Computed values

According to GGA-PBE, AlPO4 (space group Cm) has a formation energy per atom of -2.59 eV atom⁻¹. In experiments on AlPO4 (P3221), the formation enthalpy is -1734 kJ/mol (298.15 K, HF solution calorimetry of Juza et al.).

According to r2SCAN meta-GGA, Co12Pt4C (space group Im-3m) has a formation energy per atom of 0.00 eV atom⁻¹.

According to r2SCAN meta-GGA, Ba3GeO5 (space group I4/mcm) has a formation energy per atom of -2.74 eV atom⁻¹.

According to r2SCAN meta-GGA, Cs2NaInH6 (space group R-3m) has a formation energy per atom of -0.20 eV atom⁻¹.